Simulation summary

crystal, symmetry, case, functional, volume per atom [Å^3/atom], experiment
wulfenite (lead molybdenum oxide), "I4_1/a, no. 88", -, PET-MAD-S 1.6 (machine-learned potential), 14.9, volume = 14.88 Å³/atom (diffraction)
NiAs-type MgSe, P63/mmc, +1.5% biaxial strain in the (0001) plane, MS0, 21.0, -
orthorhombic In1 Si1, "Cmcm, no. 63", -, r2SCAN, 22.2, -
monoclinic Au1 P3 Si2 Sr1, "P2_1/m, no. 11", -, optB88-vdW, 22.6, -